Simulation summary

WC predicts that VCo2Pb in I4/mmm (on the lattice of VCo2Ge) has an average DOS within approximately ±0.2 eV of the Fermi level of 1.407 states/eV per atom, a mean Fermi speed of 1.485 10⁵ m/s, a spin polarisation of the electronic states near the Fermi level of 9.55 % and a maximum spin magnetic moment on a single atom of 0.758 μB.
optB88-vdW predicts that Ca₄Ni₄Pb in No. 12 has an average DOS within approximately ±0.2 eV of the Fermi level of 0.645 states/eV per atom.
GGA-PBEsol gives Fe₂AuNi₄ in No. 44 an average DOS within approximately ±0.2 eV of the Fermi level of 1.068 states/eV per atom, a spin polarisation of the electronic states near the Fermi level of -68.60 % and a maximum spin magnetic moment on a single atom of 2.707 μB.
vdW-DF-C09 gives Cs₂IrCl₄IBr in No. 107 an average DOS within approximately ±0.2 eV of the Fermi level of 0.961 states/eV per atom, a spin polarisation of the electronic states near the Fermi level of -47.01 % and a maximum spin magnetic moment on a single atom of 0.467 μB.
rSCAN predicts that Pt₅Ag in No. 123 (biaxially strained by -0.8% in the (100) plane) has an average DOS within approximately ±0.2 eV of the Fermi level of 1.333 states/eV per atom.
GGA-PBEsol gives HfIr₃ in No. 221 (pressure: 2 GPa) an average DOS within approximately ±0.2 eV of the Fermi level of 0.678 states/eV per atom, a mean Fermi speed of 5.116 10⁵ m/s, a Hill shear modulus of 174.7 GPa, a VRH-averaged elastic modulus E of 443.5 GPa, a C11 of 470.5 GPa and a C12 of 246.2 GPa.
GGA-PBEsol predicts that CrFe₂Co in No. 119 (fixed CrFe₂Rh cell) (remark: doubtful) has an average DOS within approximately ±0.2 eV of the Fermi level of 1.082 states/eV per atom, a mean Fermi speed of 2.538 10⁵ m/s, a spin polarisation of the electronic states near the Fermi level of -59.76 % and a maximum spin magnetic moment on a single atom of 2.287 μB.
GGA-PBEsol predicts that NbMo in No. 221 has an average DOS within approximately ±0.2 eV of the Fermi level of 0.562 states/eV per atom, a mean Fermi speed of 8.703 10⁵ m/s and an energy difference ΔE with respect to the Imm2 phase of -27.53 meV/atom.
HSE predicts that NiPd₄In in No. 65 has an average DOS within approximately ±0.2 eV of the Fermi level of 0.270 states/eV per atom, a spin polarisation of the electronic states near the Fermi level of -1.25 % and a maximum spin magnetic moment on a single atom of 0.995 μB.
PBEsol+SOC gives CrFe5Cu2 in I4/mmm (remark: doubtful) an average DOS within approximately ±0.2 eV of the Fermi level of 0.943 states/eV per atom, a maximum spin magnetic moment on a single atom of 1.863 μB and a largest absolute orbital contribution to an atom's magnetic moment of 0.047 μB.
GGA-PBEsol gives Ti₃Ru in No. 71 an average DOS within approximately ±0.2 eV of the Fermi level of 1.093 states/eV per atom and a mean Fermi speed of 2.727 10⁵ m/s.
BEEF-vdW gives Co3Sn2AgIn2 in R3m an average DOS within approximately ±0.2 eV of the Fermi level of 0.542 states/eV per atom, a spin polarisation of the electronic states near the Fermi level of 9.49 % and a maximum spin magnetic moment on a single atom of 0.665 μB.
In the lab, unstrained Mn3Ge (hexagonal, breathing kagome, P63/mmc) shows an ordered moment of 2.2 μB (for Mn, 10 K, polarized neutron diffraction). mBEEF gives Mn3Ge in Pm-3m (+4.5% shear strain between [001] and [110]) an average DOS within approximately ±0.2 eV of the Fermi level of 0.815 states/eV per atom, a mean Fermi speed of 1.600 10⁵ m/s, a spin polarisation of the electronic states near the Fermi level of -75.33 % and a maximum spin magnetic moment on a single atom of 2.410 μB.
r²SCAN gives Ba₂Cu₆In in No. 164 (fixed Ba₂Ag₆In cell) an average DOS within approximately ±0.2 eV of the Fermi level of 0.530 states/eV per atom.
HSE gives Ca₂Co₂O₅ in No. 123 (remark: not the ground state; doubtful) an average DOS within approximately ±0.2 eV of the Fermi level of 0.083 states/eV per atom, a spin polarisation of the electronic states near the Fermi level of 100 % and a maximum spin magnetic moment on a single atom of 2.025 μB.
HSE predicts that ZnTaNi₂ in No. 123 (fixed MgTaNi₂ cell) has an average DOS within approximately ±0.2 eV of the Fermi level of 0.315 states/eV per atom and a mean Fermi speed of 6.172 10⁵ m/s.